Relaxed structures from a DFT study of interstitial Si in GeAsSe (Pnna)

They can include metastable forms and reference structures, such as a clean host or a free molecule. Learned potentials proposed many of the starting structures, and made any amorphous part.

A periodic cell (As16Ge16Se16Si, charge -2), relaxed in r2SCAN+rVV10 with forces of up to 0.13 eV/Å left:
49
Lattice="10.1717 0 0 0 10.1885 0 0 0 11.9088" pbc="T T T"
Se 1.512 2.658 0.797
Si 2.996 0.921 1.141
Se 7.201 1.547 1.397
Se 0.447 8.437 1.399
As 9.583 4.412 1.472
Se 5.457 8.581 1.518
As 3.045 5.892 1.623
As 4.773 4.17 1.699
As 7.833 6.16 1.676
Ge 1.508 10.116 2.726
Ge 3.734 2.309 2.946
Ge 8.759 2.572 2.884
Ge 1.248 4.987 3.045
Ge 6.407 10.17 3.008
Ge 9.161 7.626 3.074
Ge 4.023 7.578 3.155
Ge 6.374 5.089 3.295
As 9.979 0.932 4.286
Se 2.134 3.318 4.473
As 8.208 9.373 4.474
As 2.934 9.228 4.594
As 4.768 0.819 4.66
Se 7.452 3.501 4.669
Se 0.395 6.538 4.659
Se 5.443 6.629 4.814
Se 4.805 3.539 7.135
Se 2.985 6.82 7.181
Se 9.929 3.447 7.296
Se 8.076 6.65 7.253
As 7.237 0.845 7.403
As 2.204 0.895 7.517
As 0.45 9.324 7.46
As 5.509 9.253 7.493
Ge 3.836 5.123 8.615
Ge 8.969 5.052 8.739
Ge 6.166 2.549 8.818
Ge 1.532 7.637 8.888
Ge 6.647 7.609 8.919
Ge 8.913 0.045 9.025
Ge 1.129 2.52 9.026
Ge 3.856 10.168 9.107
As 7.25 4.204 10.296
As 5.512 5.934 10.277
As 0.452 5.955 10.324
As 2.26 4.269 10.375
Se 4.767 1.627 10.547
Se 8.07 8.603 10.537
Se 9.859 1.512 10.638
Se 2.88 8.625 10.608

A periodic cell (As16Ge16Se16Si, charge -1, atomic moments summing to 0.6 μB), relaxed in r2SCAN+rVV10 with forces of up to 0.19 eV/Å left:
49
Lattice="10.1717 0 0 0 10.1885 0 0 0 11.9088" pbc="T T T"
Se 1.972 1.552 1.331
Se 5.433 8.583 1.263
Se 7.291 1.562 1.399
As 2.941 5.872 1.449
Se 0.248 8.482 1.373
As 4.684 4.131 1.599
As 9.596 4.307 1.574
As 7.759 5.892 1.904
Ge 6.296 10.153 2.807
Ge 3.477 2.465 2.921
Ge 3.959 7.611 2.868
Ge 1.108 10.147 2.866
Ge 8.638 2.512 3.147
Ge 1.228 5.109 3.076
Ge 9.031 7.582 3.105
Ge 6.162 4.914 3.421
As 4.585 0.83 4.381
As 2.863 9.247 4.355
As 7.892 9.239 4.465
As 9.658 0.764 4.572
Se 2.136 3.519 4.576
Se 0.415 6.662 4.67
Se 5.215 6.67 4.662
Se 7.108 3.305 4.855
Se 9.891 3.37 7.084
Se 7.967 6.657 7.073
Se 4.747 3.454 7.258
Se 3.15 6.78 7.319
As 7.28 0.905 7.362
As 5.542 9.324 7.435
As 0.614 9.389 7.367
As 2.365 0.959 7.451
Ge 9.037 5.082 8.463
Ge 1.174 2.592 8.827
Ge 4.001 5.099 8.762
Ge 6.683 7.657 8.814
Ge 9.03 0.088 8.878
Ge 6.371 2.64 8.903
Ge 1.678 7.796 8.891
Ge 3.984 0.077 9.12
Si 0.642 5.879 9.813
As 2.247 4.256 10.285
As 5.674 6.036 10.34
As 7.571 4.469 10.371
Se 8.18 8.654 10.4
Se 9.895 1.639 10.459
Se 4.955 1.62 10.588
Se 2.965 8.748 10.628
As 9.349 6.281 11.556

A periodic cell (As16Ge16Se16Si, charge -1, atomic moments summing to 0.6 μB), relaxed in r2SCAN+rVV10 with forces of up to 0.28 eV/Å left:
49
Lattice="10.1717 0 0 0 10.1885 0 0 0 11.9088" pbc="T T T"
Se 2.03 1.819 1.124
Se 0.172 8.67 1.151
Se 5.53 8.645 1.272
Se 7.191 1.664 1.397
As 4.663 4.296 1.433
As 2.925 6.017 1.452
As 9.748 4.228 1.569
As 8.025 5.974 1.552
Ge 1.119 0.142 2.512
Ge 3.572 2.583 2.822
Ge 4.006 7.703 2.843
Ge 6.311 0.032 2.862
Ge 9.076 7.712 2.931
Ge 8.621 2.613 3.045
Ge 6.286 5.146 3.099
Ge 1.278 5.155 3.094
As 2.707 9.371 4.075
As 4.514 0.844 4.373
As 9.788 0.912 4.358
As 8.017 9.355 4.43
Se 2.233 3.568 4.551
Se 0.387 6.779 4.559
Se 5.366 6.768 4.579
Se 7.216 3.619 4.669
As 4.198 8.926 6.383
Se 8.066 6.502 7.252
Se 4.83 3.409 7.44
Se 10.09 3.413 7.361
As 2.529 0.56 7.494
Se 3.002 6.491 7.451
As 0.587 9.204 7.549
As 7.374 0.837 7.592
Si 5.736 9.351 8.055
Ge 9.079 4.986 8.768
Ge 3.913 4.938 9.009
Ge 6.755 7.466 8.968
Ge 1.31 2.386 9.08
Ge 6.277 2.465 9.088
Ge 1.605 7.594 9.071
Ge 9.083 10.137 9.142
Ge 3.971 10.173 9.411
As 7.425 4.148 10.429
As 0.45 5.945 10.44
As 5.666 5.878 10.463
As 2.166 4.206 10.586
Se 8.22 8.459 10.581
Se 9.78 1.593 10.672
Se 4.783 1.711 10.809
Se 2.972 8.537 10.787

A periodic cell (As16Ge16Se16Si, charge -1, atomic moments summing to 0.6 μB), relaxed in r2SCAN+rVV10 with forces of up to 0.13 eV/Å left:
49
Lattice="10.1717 0 0 0 10.1885 0 0 0 11.9088" pbc="T T T"
Se 1.639 2.509 0.875
Si 3.045 0.716 1.159
Se 7.169 1.499 1.386
Se 0.386 8.375 1.371
As 9.618 4.305 1.482
Se 5.486 8.472 1.518
As 3.026 5.858 1.616
As 4.755 4.126 1.657
As 7.855 6.04 1.669
Ge 1.486 9.977 2.739
Ge 3.648 2.334 2.905
Ge 8.744 2.482 2.883
Ge 6.372 10.118 2.988
Ge 1.232 4.973 3.08
Ge 9.114 7.569 3.062
Ge 4.043 7.488 3.162
Ge 6.365 4.993 3.288
As 9.971 0.852 4.278
Se 2.126 3.306 4.504
As 8.171 9.331 4.463
As 4.668 0.745 4.593
As 2.903 9.108 4.595
Se 7.43 3.403 4.663
Se 0.373 6.527 4.662
Se 5.445 6.531 4.816
Se 4.811 3.584 7.159
Se 2.997 6.867 7.216
Se 9.926 3.546 7.257
Se 8.089 6.75 7.254
As 7.29 0.925 7.444
As 2.208 0.961 7.514
As 0.461 9.388 7.489
As 5.539 9.361 7.477
Ge 3.865 5.18 8.631
Ge 8.983 5.14 8.723
Ge 6.194 2.626 8.843
Ge 1.555 7.717 8.919
Ge 6.652 7.695 8.912
Ge 1.125 2.618 8.974
Ge 3.88 0.069 9.097
Ge 8.935 0.081 9.07
As 2.264 4.338 10.337
As 7.269 4.293 10.299
As 0.47 6.021 10.317
As 5.522 6.014 10.279
Se 4.786 1.704 10.544
Se 9.801 1.678 10.592
Se 2.934 8.711 10.624
Se 8.045 8.672 10.573

A periodic cell (As16Ge16Se16Si, charge +2), relaxed in r2SCAN+rVV10 with forces of up to 0.13 eV/Å left:
49
Lattice="10.1717 0 0 0 10.1885 0 0 0 11.9088" pbc="T T T"
Si 3.799 10.159 0.521
Se 7.334 1.53 1.298
Se 5.741 8.374 1.309
Se 0.306 8.643 1.262
Se 1.881 1.849 1.358
As 4.739 4.202 1.515
As 2.968 5.904 1.472
As 9.804 4.181 1.605
As 8.047 5.956 1.583
Ge 1.162 0.037 2.787
Ge 6.458 10.143 2.804
Ge 4.056 7.558 2.909
Ge 8.661 2.543 3.018
Ge 3.587 2.608 2.968
Ge 9.156 7.63 2.985
Ge 1.309 5.103 3.157
Ge 6.363 5.089 3.17
As 2.93 9.287 4.241
As 4.673 0.842 4.278
As 9.747 0.88 4.469
As 8.043 9.266 4.455
Se 0.451 6.735 4.63
Se 5.396 6.664 4.645
Se 7.216 3.477 4.659
Se 2.269 3.566 4.683
Se 7.928 6.63 7.221
Se 9.802 3.521 7.252
Se 2.928 6.716 7.328
Se 4.695 3.431 7.378
As 5.522 9.325 7.439
As 2.117 0.911 7.455
As 7.255 0.908 7.521
As 0.384 9.323 7.472
Ge 8.866 5.092 8.739
Ge 3.794 5.087 8.824
Ge 1.024 2.57 8.93
Ge 1.389 7.61 8.882
Ge 6.575 7.636 8.897
Ge 3.814 0.011 8.97
Ge 6.229 2.584 8.976
Ge 8.911 10.187 9.104
As 2.079 4.254 10.391
As 7.221 4.279 10.434
As 0.342 5.982 10.369
As 5.471 5.997 10.373
Se 4.552 1.611 10.608
Se 9.79 1.602 10.591
Se 3.048 8.576 10.555
Se 8.012 8.569 10.553

A periodic cell (As16Ge16Se16Si, charge +2), relaxed in r2SCAN+rVV10:
49
Lattice="10.1717 0 0 0 10.1885 0 0 0 11.9088" pbc="T T T"
Se 5.568 8.485 1.195
Se 7.405 1.542 1.335
Se 2.109 1.587 1.319
Se 0.462 8.459 1.28
As 4.784 4.125 1.444
As 3.024 5.845 1.512
As 10.104 3.867 1.73
As 8.369 5.583 1.881
Ge 6.453 10.063 2.708
Ge 1.333 10.088 2.791
Ge 3.699 2.442 2.898
Ge 4.135 7.563 2.861
Ge 9.317 7.541 3.02
Ge 8.77 2.35 3.108
Ge 6.304 4.907 3.188
Ge 1.506 4.976 3.27
As 4.774 0.757 4.306
As 3.031 9.195 4.338
As 8.033 9.127 4.37
As 9.827 0.641 4.475
Se 5.541 6.639 4.564
Se 2.528 3.442 4.708
Se 7.328 3.432 4.702
Se 0.509 6.581 4.699
Se 9.937 3.534 7.063
Se 8.022 6.913 7.09
Se 2.705 6.751 7.345
As 7.159 1.052 7.371
Se 4.697 3.61 7.366
As 5.412 9.443 7.419
As 0.476 9.436 7.517
As 2.223 0.997 7.568
Ge 8.95 5.19 8.385
Ge 3.69 5.207 8.816
Ge 6.578 7.801 8.776
Ge 8.878 0.227 8.934
Ge 1.054 2.686 8.914
Ge 6.059 2.529 8.98
Ge 1.405 7.799 9.094
Ge 3.825 0.053 9.176
As 7.208 4.492 10.016
Si 0.308 5.891 10.107
As 5.441 6.17 10.236
Se 9.668 1.825 10.481
As 2.067 4.305 10.463
Se 7.861 8.938 10.463
Se 4.763 1.601 10.713
Se 2.972 8.624 10.68
As 8.418 6.251 11.415

A periodic cell (As16Ge16Se16Si, charge +1, atomic moments summing to 0.6 μB), relaxed in r2SCAN+rVV10 with forces of up to 0.16 eV/Å left:
49
Lattice="10.1717 0 0 0 10.1885 0 0 0 11.9088" pbc="T T T"
Se 5.507 8.485 1.249
Se 2.073 1.503 1.308
Se 7.322 1.528 1.379
Se 0.329 8.372 1.35
As 2.956 5.807 1.544
As 4.729 4.102 1.567
As 9.828 4.035 1.747
As 8.053 5.685 1.87
Ge 1.228 10.079 2.809
Ge 6.37 10.067 2.774
Ge 3.577 2.41 2.92
Ge 4.064 7.527 2.895
Ge 8.666 2.394 3.144
Ge 9.137 7.482 3.118
Ge 6.251 4.867 3.343
Ge 1.346 5.001 3.26
As 2.953 9.194 4.328
As 4.682 0.764 4.353
As 7.97 9.173 4.443
As 9.761 0.692 4.493
Se 5.407 6.626 4.65
Se 2.323 3.41 4.679
Se 0.487 6.638 4.736
Se 7.21 3.307 4.825
Se 9.918 3.469 7.091
Se 7.998 6.749 7.07
As 7.247 1.024 7.349
Se 4.694 3.539 7.347
Se 3.024 6.771 7.264
As 0.61 9.482 7.346
As 5.481 9.411 7.398
As 2.339 1.068 7.506
Ge 8.915 5.092 8.47
Ge 6.573 7.671 8.71
Ge 9.037 0.205 8.819
Ge 3.833 5.186 8.82
Ge 6.2 2.599 8.94
Ge 1.124 2.695 8.9
Ge 1.591 7.833 8.851
Ge 3.915 0.085 9.132
Si 0.433 6.018 9.867
As 7.333 4.364 10.24
As 5.586 6.079 10.314
Se 7.961 8.879 10.331
As 2.076 4.404 10.41
Se 9.815 1.701 10.477
Se 2.954 8.683 10.594
Se 4.905 1.582 10.658
As 8.894 6.826 11.394

A periodic cell (As32Ge32Se32Si, charge -2), relaxed in r2SCAN+rVV10:
97
Lattice="10.1717 10.1885 0 10.1717 -10.1885 0 10.1717 0 -11.9088" pbc="T T T"
Se 21.834 -7.433 -11.146
Si 13.09 1.004 -10.77
Se 27.561 1.587 -10.664
Se 25.797 -1.629 -10.592
Se 22.556 1.575 -10.568
Se 20.662 -1.583 -10.529
Se 20.801 8.448 -10.52
As 19.72 -5.729 -10.434
As 23.328 -4.326 -10.354
Se 17.376 1.544 -10.425
As 14.862 -5.941 -10.256
Se 15.578 -1.581 -10.331
As 19.925 4.209 -10.315
As 18.18 5.956 -10.303
As 13.121 -4.185 -10.229
As 17.991 -3.996 -10.203
As 14.9 4.147 -10.248
Ge 11.631 -0.019 -9.192
Ge 18.874 -7.6 -9.083
Ge 21.627 0.002 -9.071
Ge 26.727 -0.011 -9.138
Ge 21.562 -5.168 -8.857
Ge 24.358 -2.583 -8.934
Ge 13.835 2.333 -8.928
Ge 23.947 2.538 -8.888
Ge 18.843 2.562 -8.853
Ge 19.306 7.623 -8.897
Ge 19.297 -2.513 -8.792
Ge 16.511 -0.001 -8.835
Ge 14.164 -2.563 -8.681
Ge 16.523 5.093 -8.686
Ge 21.583 5.082 -8.698
Ge 16.494 -5.076 -8.614
As 9.88 0.935 -7.684
As 8.112 -0.788 -7.552
As 23.308 -0.885 -7.491
As 25.068 0.848 -7.507
As 20.01 0.928 -7.44
Se 12.245 3.365 -7.409
Se 17.506 -6.744 -7.302
Se 20.762 -3.56 -7.255
As 13.041 -0.895 -7.295
As 18.288 -0.829 -7.333
Se 10.476 -3.555 -7.185
As 14.865 0.846 -7.214
Se 22.506 3.473 -7.233
Se 17.501 3.564 -7.167
Se 15.624 6.728 -7.232
Se 15.576 -3.569 -7.055
Se 15.026 -6.629 -4.793
Se 13.137 -3.31 -4.758
Se 7.992 -3.501 -4.587
Se 18.208 -3.487 -4.636
Se 9.823 3.499 -4.617
Se 14.868 3.513 -4.638
Se 19.987 3.48 -4.591
Se 13.071 6.671 -4.611
As 5.478 -0.875 -4.362
As 10.526 -0.856 -4.384
As 15.645 -0.895 -4.419
As 20.765 -0.89 -4.416
As 7.235 0.859 -4.399
As 12.282 0.877 -4.39
As 17.373 0.863 -4.443
As 22.498 0.876 -4.382
Ge 13.973 -5.052 -3.355
Ge 8.917 -5.1 -3.109
Ge 8.901 5.1 -3.141
Ge 13.98 5.09 -3.123
Ge 11.684 -2.548 -3.025
Ge 16.763 -2.544 -2.975
Ge 16.308 2.547 -2.994
Ge 6.14 2.593 -3.044
Ge 11.672 7.654 -2.95
Ge 11.242 -7.657 -2.921
Ge 6.578 -2.538 -2.927
Ge 19.063 0.025 -2.858
Ge 11.219 2.553 -2.935
Ge 3.818 0.032 -2.764
Ge 8.883 0.018 -2.756
Ge 13.983 -0.001 -2.818
As 12.435 -5.947 -1.588
As 10.634 -4.227 -1.562
As 15.612 -4.229 -1.637
As 7.206 4.245 -1.563
As 12.308 4.237 -1.506
As 17.395 4.211 -1.526
As 10.561 5.984 -1.529
As 15.653 5.966 -1.518
Se 9.837 -8.672 -1.286
Se 2.892 -1.551 -1.273
Se 7.961 -1.558 -1.254
Se 13.052 -1.572 -1.327
Se 18.198 -1.579 -1.341
Se 9.787 1.616 -1.265
Se 14.884 1.599 -1.327
Se 4.735 1.67 -1.322

A periodic cell (As32Ge32Se32Si, charge -1, atomic moments summing to 0.6 μB), relaxed in r2SCAN+rVV10:
97
Lattice="10.1717 10.1885 0 10.1717 -10.1885 0 10.1717 0 -11.9088" pbc="T T T"
Se 15.643 -1.596 -10.646
Se 20.732 -1.629 -10.6
Se 12.328 1.537 -10.6
Se 27.673 1.536 -10.622
Se 22.49 1.573 -10.636
Se 20.649 8.512 -10.561
Se 25.814 -1.631 -10.545
Se 17.462 1.614 -10.522
As 23.265 5.967 -10.452
As 19.978 -5.993 -10.364
As 18.231 -4.249 -10.385
As 25.014 4.216 -10.432
As 23.346 -4.26 -10.328
As 19.784 4.361 -10.339
As 14.928 4.19 -10.237
As 17.952 5.965 -9.974
Ge 11.407 -0.037 -9.092
Ge 16.543 -0.03 -9.116
Ge 21.6 -0.004 -9.115
Ge 26.715 0.003 -9.101
Ge 14.19 -2.55 -9.013
Ge 23.907 2.561 -8.999
Ge 18.86 -7.65 -8.938
Ge 19.31 -2.582 -8.937
Ge 24.383 -2.566 -8.876
Ge 13.744 2.487 -8.945
Ge 16.506 -5.1 -8.823
Ge 21.641 -5.115 -8.755
Ge 18.845 2.558 -8.801
Ge 21.587 5.151 -8.821
Ge 19.269 7.653 -8.801
Ge 16.413 4.971 -8.4
As 13.11 -0.914 -7.53
As 18.197 -0.931 -7.506
As 23.295 -0.832 -7.512
As 14.853 0.827 -7.523
As 19.944 0.8 -7.461
As 9.778 0.899 -7.477
As 25.026 0.926 -7.544
As 8.017 -0.825 -7.442
Se 22.492 3.532 -7.351
Se 17.394 -6.69 -7.321
Se 15.577 -3.52 -7.335
Se 20.736 -3.519 -7.269
Se 12.342 3.458 -7.276
Se 10.607 -3.485 -7.221
Se 15.493 6.694 -7.088
Se 17.352 3.295 -7.036
Se 18.122 -3.492 -4.805
Se 9.731 3.294 -4.818
Se 14.902 3.505 -4.686
Se 20.061 3.556 -4.661
Se 13.203 6.775 -4.655
Se 14.886 -6.72 -4.645
Se 8.002 -3.504 -4.629
Se 13.158 -3.483 -4.609
As 15.687 -0.842 -4.467
As 20.838 -0.775 -4.487
As 12.332 0.816 -4.457
As 17.429 0.922 -4.516
As 5.447 -0.89 -4.373
As 10.581 -0.922 -4.423
As 7.188 0.832 -4.444
As 22.594 0.966 -4.412
Ge 8.933 5.041 -3.44
Ge 8.945 -5.079 -3.151
Ge 14.012 5.101 -3.195
Ge 14.096 -5.09 -3.142
Ge 16.805 -2.524 -3.073
Ge 11.206 2.517 -3.095
Ge 11.311 -7.567 -2.993
Ge 6.573 -2.547 -2.976
Ge 11.712 -2.538 -2.97
Ge 6.275 2.621 -2.969
Ge 16.345 2.563 -3.038
Ge 11.745 7.764 -3.039
Ge 8.882 -0.008 -2.862
Ge 19.141 0.114 -2.928
Ge 14.022 0.002 -2.836
Ge 3.866 0.079 -2.747
Si 10.716 5.853 -2.115
As 12.321 4.188 -1.66
As 15.78 -4.156 -1.568
As 17.422 4.221 -1.574
As 15.663 5.955 -1.565
As 12.39 -5.92 -1.534
As 10.615 -4.198 -1.545
As 7.496 4.448 -1.514
Se 9.851 -8.528 -1.369
Se 18.211 -1.468 -1.436
Se 9.817 1.596 -1.39
Se 14.961 1.59 -1.36
Se 7.996 -1.579 -1.332
Se 2.878 -1.503 -1.286
Se 13.101 -1.544 -1.311
Se 4.817 1.651 -1.29
As 9.279 6.315 -0.382

A periodic cell (As16Ge16Se16Si, charge -2), relaxed in r2SCAN+rVV10 with forces of up to 0.23 eV/Å left:
49
Lattice="10.1717 0 0 0 10.1885 0 0 0 11.9088" pbc="T T T"
Se 5.267 9.344 0.103
Se 2.398 1.448 1.36
As 9.866 4.104 1.385
Se 0.37 8.612 1.433
Se 7.248 1.482 1.498
As 3.001 5.893 1.598
As 4.771 4.171 1.674
As 7.569 6.545 1.729
Si 5.869 8.267 1.877
Ge 1.364 0.002 2.88
Ge 8.806 2.611 2.874
Ge 1.22 4.932 2.982
Ge 3.697 2.461 3.067
Ge 4.047 7.504 3.127
Ge 9.134 7.75 3.172
Ge 6.53 10.119 3.162
Ge 6.332 5.164 3.32
As 9.99 1.117 4.453
As 2.96 9.234 4.487
As 4.719 0.831 4.604
Se 2.172 3.461 4.612
Se 0.368 6.502 4.618
Se 7.464 3.602 4.656
As 8.307 9.493 4.706
Se 5.174 6.425 4.933
Se 4.848 3.654 7.193
Se 9.746 3.438 7.323
Se 7.918 6.596 7.308
Se 2.834 6.683 7.278
As 0.315 9.286 7.386
As 2.092 0.839 7.459
As 7.209 0.875 7.597
As 5.504 9.275 7.605
Ge 3.812 5.117 8.747
Ge 8.848 5.039 8.819
Ge 6.077 2.599 8.933
Ge 1.366 7.656 8.896
Ge 1.052 2.517 8.957
Ge 6.623 7.625 9.049
Ge 3.731 10.167 9.089
Ge 8.952 10.177 9.113
Se 4.435 1.816 10.446
As 2.126 4.23 10.357
As 7.144 4.225 10.436
As 0.358 5.949 10.353
As 5.425 5.994 10.432
Se 8.284 8.44 10.559
Se 2.764 8.6 10.576
Se 9.847 1.554 10.655

A periodic cell (As32Ge32Se32Si, charge -2), relaxed in r2SCAN+rVV10:
97
Lattice="10.1717 10.1885 0 10.1717 -10.1885 0 10.1717 0 -11.9088" pbc="T T T"
Se 17.444 1.578 -10.684
Se 15.622 -1.583 -10.606
Se 20.761 -1.634 -10.597
Se 22.741 1.422 -10.627
Se 12.429 1.595 -10.584
As 20.052 4.184 -10.554
Se 10.525 -1.538 -10.487
As 14.89 -5.986 -10.351
As 19.927 -5.962 -10.351
As 13.136 -4.243 -10.372
As 18.197 -4.202 -10.365
Se 27.635 1.477 -10.449
As 23.29 -4.183 -10.308
As 14.89 4.266 -10.316
As 17.768 6.55 -10.221
Si 26.233 -1.915 -10.098
Ge 18.972 2.605 -9.155
Ge 16.57 0.025 -9.147
Ge 21.708 -0.042 -9.117
Ge 11.496 0.06 -9.057
Ge 18.859 -7.607 -8.889
Ge 14.203 -2.546 -8.943
Ge 19.306 -2.531 -8.94
Ge 24.009 2.488 -8.928
Ge 13.81 2.584 -8.915
Ge 21.561 4.979 -8.903
Ge 16.537 -5.074 -8.75
Ge 21.606 -5.084 -8.768
Ge 24.418 -2.626 -8.775
Ge 26.859 -0.054 -8.795
Ge 16.499 5.169 -8.654
Ge 19.305 7.762 -8.746
As 19.999 0.942 -7.629
As 13.17 -0.847 -7.488
As 18.26 -0.802 -7.545
As 14.922 0.898 -7.514
As 23.313 -0.888 -7.439
As 25.062 0.887 -7.386
As 9.952 1.072 -7.421
Se 17.591 3.511 -7.381
Se 10.553 -3.631 -7.277
Se 15.626 -3.473 -7.27
Se 20.67 -3.521 -7.256
Se 12.355 3.523 -7.272
Se 22.535 3.466 -7.336
Se 17.476 -6.601 -7.223
As 8.259 -0.697 -7.208
Se 15.389 6.435 -7.005
Se 14.976 3.627 -4.788
Se 7.986 -3.516 -4.657
Se 13.033 -3.513 -4.671
Se 13.051 6.75 -4.668
Se 14.882 -6.634 -4.605
Se 18.047 -3.534 -4.634
Se 9.746 3.508 -4.638
Se 19.959 3.478 -4.648
As 10.47 -0.87 -4.508
As 20.778 -0.799 -4.464
As 12.247 0.855 -4.473
As 5.475 -0.852 -4.402
As 7.197 0.915 -4.387
As 17.374 0.866 -4.374
As 22.525 0.934 -4.43
As 15.652 -0.884 -4.298
Ge 8.865 -5.117 -3.163
Ge 13.964 5.108 -3.237
Ge 13.989 -5.017 -3.124
Ge 11.559 -2.524 -3.068
Ge 16.249 2.61 -3.059
Ge 8.863 5.119 -3.145
Ge 11.245 -7.599 -2.978
Ge 6.58 -2.538 -2.998
Ge 11.203 2.547 -3.01
Ge 11.635 7.693 -3.003
Ge 16.796 -2.51 -2.858
Ge 6.12 2.596 -2.942
Ge 3.811 0.033 -2.802
Ge 8.891 0.026 -2.819
Ge 13.885 0.021 -2.828
Ge 19.136 0.043 -2.833
As 10.518 -4.199 -1.59
As 12.308 4.237 -1.611
As 17.347 4.224 -1.568
As 10.563 6.008 -1.583
As 15.615 5.986 -1.6
As 12.292 -5.903 -1.541
As 15.649 -4.171 -1.47
Se 14.661 1.833 -1.487
As 7.224 4.253 -1.497
Se 18.497 -1.697 -1.391
Se 12.938 -1.592 -1.375
Se 9.834 -8.562 -1.31
Se 7.988 -1.576 -1.334
Se 2.854 -1.531 -1.318
Se 4.686 1.63 -1.297
Se 9.83 1.592 -1.308
Se 15.51 -0.885 -0.017

A periodic cell (As16Ge16Se16Si, charge -2), relaxed in r2SCAN+rVV10 with forces of up to 0.14 eV/Å left:
49
Lattice="10.1717 0 0 0 10.1885 0 0 0 11.9088" pbc="T T T"
As 3.913 4.806 0.508
Si 5.491 3.358 1.341
Se 2.133 1.549 1.38
As 2.532 6.619 1.396
Se 5.622 8.691 1.375
Se 0.073 8.872 1.403
As 8.19 5.923 1.548
Se 7.568 1.427 1.606
As 9.887 4.133 1.64
Ge 3.841 2.415 2.816
Ge 6.455 4.851 2.933
Ge 4.098 7.684 2.882
Ge 1.29 10.184 2.945
Ge 1.417 5.215 3.041
Ge 9.108 7.625 3.078
Ge 6.45 10.136 3.083
Ge 8.888 2.554 3.269
Se 5.409 6.438 4.42
As 3.004 9.209 4.445
Se 2.571 3.707 4.451
As 4.668 0.841 4.552
Se 0.484 6.702 4.63
As 9.886 0.818 4.671
As 8.097 9.228 4.661
Se 7.451 3.654 4.777
Se 9.641 3.513 7.23
Se 8.106 6.733 7.237
Se 2.912 6.518 7.328
As 5.555 9.449 7.33
As 2.084 0.816 7.432
Se 4.811 3.538 7.421
As 7.281 1.004 7.521
As 0.394 9.188 7.51
Ge 0.974 2.532 8.799
Ge 8.806 5.11 8.805
Ge 6.41 7.594 8.768
Ge 1.512 7.561 8.947
Ge 3.842 0.011 8.969
Ge 3.789 5.024 8.952
Ge 6.177 2.541 9.112
Ge 8.87 10.11 9.073
As 2.034 4.086 10.443
As 0.381 5.928 10.381
Se 9.821 1.508 10.532
Se 3.006 8.574 10.499
Se 7.861 8.567 10.502
Se 4.678 1.518 10.647
As 7.174 4.253 10.583
As 5.366 5.976 10.618

A periodic cell (As32Ge32Se32Si, charge -2), relaxed in r2SCAN+rVV10:
97
Lattice="10.1717 10.1885 0 10.1717 -10.1885 0 10.1717 0 -11.9088" pbc="T T T"
As 24.184 -5.313 -11.501
Se 25.893 -1.528 -10.656
Se 12.342 1.521 -10.656
Se 27.706 1.623 -10.625
Si 15.609 3.488 -10.584
Se 20.706 8.573 -10.588
As 22.881 -3.551 -10.517
Se 20.459 -1.338 -10.511
Se 22.517 1.627 -10.538
As 19.987 -5.938 -10.381
Se 15.716 -1.639 -10.444
Se 17.694 1.311 -10.389
As 18.269 5.952 -10.353
As 14.902 -5.952 -10.348
As 13.144 -4.216 -10.333
As 18.25 -4.172 -10.308
As 19.975 4.163 -10.294
Ge 13.984 2.436 -9.167
Ge 11.494 -0.036 -9.118
Ge 26.77 0.051 -9.139
Ge 24.425 -2.448 -9.026
Ge 21.627 0.055 -9.005
Ge 18.93 -7.617 -8.942
Ge 21.721 -4.971 -8.916
Ge 16.595 -0.099 -8.851
Ge 23.972 2.584 -8.915
Ge 16.531 4.934 -8.934
Ge 19.307 7.632 -8.911
Ge 14.23 -2.59 -8.849
Ge 19.301 -2.52 -8.798
Ge 18.926 2.534 -8.752
Ge 16.572 -5.085 -8.736
Ge 21.638 5.102 -8.731
As 13.101 -0.92 -7.459
As 8.067 -0.836 -7.506
As 23.392 -0.834 -7.512
As 9.839 0.887 -7.524
As 25.111 0.929 -7.522
Se 12.658 3.662 -7.54
As 14.806 0.855 -7.439
Se 15.562 6.563 -7.442
Se 17.487 -6.698 -7.28
Se 20.826 -3.511 -7.277
As 20.024 0.885 -7.308
Se 15.636 -3.561 -7.185
Se 10.568 -3.485 -7.24
As 18.288 -0.903 -7.239
Se 17.467 3.567 -7.21
Se 22.598 3.55 -7.225
Se 18.362 -3.461 -4.76
Se 19.81 3.509 -4.813
Se 7.897 -3.467 -4.682
Se 14.878 3.532 -4.669
Se 13.077 -3.562 -4.623
As 15.677 -0.768 -4.632
Se 9.741 3.467 -4.571
Se 13.065 6.68 -4.62
Se 14.921 -6.675 -4.522
As 22.443 0.793 -4.462
As 17.422 0.95 -4.521
As 20.712 -0.961 -4.442
As 10.542 -0.871 -4.412
As 5.443 -0.822 -4.355
As 12.265 0.896 -4.443
As 7.19 0.92 -4.319
Ge 8.862 -5.079 -3.251
Ge 16.619 -2.633 -3.252
Ge 11.13 -7.63 -3.207
Ge 8.806 5.13 -3.135
Ge 13.963 5.081 -3.145
Ge 13.931 -5.114 -3.038
Ge 6.528 -2.53 -2.978
Ge 11.663 -2.548 -3.004
Ge 14.033 0 -2.953
Ge 16.32 2.56 -3.039
Ge 11.633 7.623 -2.959
Ge 19.003 -0.036 -2.903
Ge 11.198 2.535 -2.949
Ge 8.888 -0.007 -2.783
Ge 3.747 0.053 -2.766
Ge 6.123 2.569 -2.817
As 12.161 -6.077 -1.584
As 10.518 -4.222 -1.614
As 17.404 4.229 -1.603
As 15.642 5.961 -1.559
Se 18.006 -1.61 -1.495
Se 19.94 1.594 -1.48
As 12.289 4.222 -1.534
As 10.533 5.957 -1.544
As 15.528 -4.168 -1.374
Se 13.109 -1.544 -1.399
Se 14.906 1.572 -1.4
As 7.166 4.287 -1.393
Se 2.884 -1.597 -1.308
Se 7.962 -1.606 -1.312
Se 9.827 1.543 -1.265
Se 4.683 1.588 -1.191
